Computed values

When Cu2SrGeSe4 (Ama2, #40) is calculated with the study of doping limits (r2SCAN, against HSE06's band edges), the EF − EV at the p-type doping limit is -0.05 eV and the CBM energy minus n-type Fermi-level pinning energy is 0.87 eV. When Cu16TlB15S32 (P-4, #81) is calculated with r2SCANh, the theoretical band gap including spin-orbit coupling is 2.45 eV, the theoretical density is 4.31 g/cm^3 and the energy above the lowest-energy combination of other phases is 27 meV per atom. We ran r2SCAN+rVV10 on OsMg15Br6Cl26 (R-3m, #166) and found that its theoretical density is 2.98 g/cm^3, its energy above the lowest-energy combination of other phases is 32 meV per atom and its cohesive energy is 3.63 eV/atom. We ran r2SCAN on Zr5Ge4 (P63/mcm) and found that its G is 85 GPa and its elastic modulus is 209 GPa. When the (100) Al5Sc3O12 surface (Ia-3d, #230) is calculated with r2SCAN, the surface energy per unit area is 1.8 J m⁻². We ran revTPSS on In3CoCu4Te8 (P-4, #81) (remark: the magnetic order is undecided) and found that its maximum local magnetic moment is 1.93 μB, its saturation magnetization is 0.05 T, its magnitude of the spin polarization at the Fermi level is 79 % and its energy of the lowest non-ferromagnetic order relative to the ferromagnetic state is 4 meV per magnetic atom. We ran r2SCAN on Mn2Cu2In3 (Pnma) (remark: the magnetic order is undecided) and found that its maximum local magnetic moment is 3.79 μB, its saturation magnetization is 0.00 T, its magnitude of the spin polarization at the Fermi level is 0.00 % and its energy of the lowest non-ferromagnetic order relative to the ferromagnetic state is -35 meV per magnetic atom. When ZnBaOS (Cmcm, #63) is calculated with HSE06, the theoretical E_gap is 3.4 eV. As measured, it has a band gap of 3.9 eV (powder, diffuse reflectance). We ran the study of a defect (r2SCAN, against HSE06's band edges) on an Au interstitial defect (Au_i) in ordered Ga0.5Al1.5O3 (Cm, #8) and found that its ΔHf of the defect at EF = E_VBM + Eg/2 in its most favorable growth limit is 6.46 eV and its formation energy of interstitial Au at mid-gap, referenced to elemental Au is 6.46 eV. We ran r2SCAN+rVV10 on MnAuF9 (P-3) and found that its E_f is -1.7 eV/atom. We ran r2SCAN on Rh2Mo3O12 (Pbcn) and found that its bulk elastic modulus is 42 GPa. We ran HSE06 on Sn4HfMg3I18 (C2, #5) and found that its total magnetic moment per atom is 0.0 Bohr magnetons per atom. When MoMgN2 (R3m, #160) is calculated with HSE06, the theoretical smallest direct gap is 2.50 eV and the theoretical band gap including spin-orbit coupling is 1.35 eV. We ran r2SCAN on ZrNiGe (Pnma) and found that its theoretical density is 7.93 g/cm^3, its energy above the lowest-energy combination of other phases is 33 meV per atom, its cohesive energy is 5.56 eV/atom and its N(EF) is 0.17 per eV per atom. When Tl2Ge3S4 (P-3m1, #164) is calculated with r2SCAN+rVV10, the sliding energy barrier is 2.19 meV Å⁻². We ran r2SCAN+rVV10 on ThYO3I (P4/nmm, #129) and found that its self-trapping energy for holes is 0.39 eV and its separation between the STH level and the top of the valence band is 0.99 eV.